1. MoW₃Te₈ (Imm2, #44), +2% biaxial strain in the (010) plane: DFT (LDA) calculated energy gap 0.6 eV
2. CrFe₅Al₂ (I4/mmm, #139), +2.4% uniaxial strain along [001]: MS1 calculated energy gap 0.0 eV
3. TiO₂(B) (C2/m, #12), +0.5% uniaxial strain along [100]: WC calculated energy gap 2.7 eV [experiment: TiO2 (TiO2 (B), C2/m): band gap = 3.0 eV (n-type)]
4. Mn₆NiAs₂ (P6̄2m, #189): DFT-PBEsol (remark: doubtful) calculated energy gap 0.0 eV
5. Sc₂Ag₂Cu₂MgIn (P4̄m2, #115), on the lattice of Sc2Ag2Cu2InGa: hybrid DFT (HSE06) calculated energy gap 0.0 eV
6. Zr10CrW (P-1), -0.8% biaxial strain in the (001) plane: HISS calculated energy gap 0.0 eV
7. SnGeSi4C4 (Cm), at 3 GPa: hybrid DFT (HSE06) calculated energy gap 0.0 eV
8. Cu₂SrSnSe₄ (I4̄2m, #121): WC (remark: doubtful: it relaxed to a cell whose proportions differ from the given one's by over 8%) calculated energy gap 0.0 eV
9. CaScMg4Cu4 (P-1): DFT (r2SCAN) calculated energy gap 0.0 eV
10. BaO₆ (C2/c, #15), +3.6% shear strain between [001] and [010]: DFT (r2SCAN) calculated energy gap 0.0 eV
11. In₂Se₅ (Cc, #9): HSE06+D3(BJ) calculated energy gap 1.9 eV
12. Y2Ga3 (Cmcm): r2SCAN+SOC calculated energy gap 0.0 eV
13. BaSrCa2As2O (I4mm): hybrid DFT (HSE06) calculated energy gap 1.5 eV
14. B₈P₆SbAs (Amm2, #38), -2.4% uniaxial strain along [001]: DD-RSH-CAM calculated energy gap 1.4 eV
15. MgCdHg₂Se₄ (I4̄2m, #121), +1% biaxial strain in the (110) plane: hybrid DFT (HSE06) calculated energy gap 1.0 eV
16. Ti₃S₃Se₂Te (P3m1, #156), on the lattice of Mo3S3Se2Te: rev-vdW-DF2 calculated energy gap 0.0 eV
17. Ni₃AuZn (C2/c, #15): hybrid DFT (HSE06) calculated energy gap 0.0 eV
18. Ta₂Cr (I4/mmm, #139): AM05 calculated energy gap 0.0 eV
19. Ti2W2N3 (I4/mmm): DFT-PBEsol calculated energy gap 0.0 eV
20. Li₃CeSb₂ (P3̄m1, #164), +3.6% shear strain between [11-20] and [1-100]: WC calculated energy gap 0.0 eV
21. Li4SrAs2 (R-3m): DFT-PBEsol calculated energy gap 0.8 eV
22. Sr3Ga2S6 (I4/mmm): LAK calculated energy gap 0.0 eV
23. Ca₃GeO (Imma, #74), +2.25% uniaxial strain along [010]: r2SCAN50 calculated energy gap 2.3 eV [experiment: unstrained Ca3GeO (Imma): band gap = 0.8 eV (powder, diffuse reflectance)]
24. Sr4As2ClBr (P1): DFT-PBEsol (remark: doubtful: it relaxed to a cell whose proportions differ from the given one's by over 8%) calculated energy gap 1.2 eV
25. Co₂PtPd (P4/mmm, #123): hybrid DFT (HSE06) calculated energy gap 0.0 eV
26. NaCl₃ (R3̄m, #166): DFT-PBEsol calculated energy gap 2.2 eV
27. In4TeSe2S (P3m1): HSE06@PBE calculated energy gap 0.8 eV
28. CuAg₃Hg₂Si₂S₈ (P1, #1), at 0.5 GPa: evGW0@r2SCAN calculated energy gap 1.4 eV
29. Ni₂In₃ (P3̄m1, #164), +0.75% uniaxial strain along [11-20]: v2-sregTM calculated energy gap 0.0 eV
30. SnIn₂Se₂Te₂ (I4̄m2, #119): hybrid DFT (HSE06) calculated energy gap 0.0 eV
31. Sr2CN2F2 (P-3m1): hybrid DFT (HSE06) calculated energy gap 5.0 eV
32. Nb2NiAl3 (P63/mmc), +2.4% biaxial strain in the (10-10) plane: hybrid DFT (HSE06) calculated energy gap 0.0 eV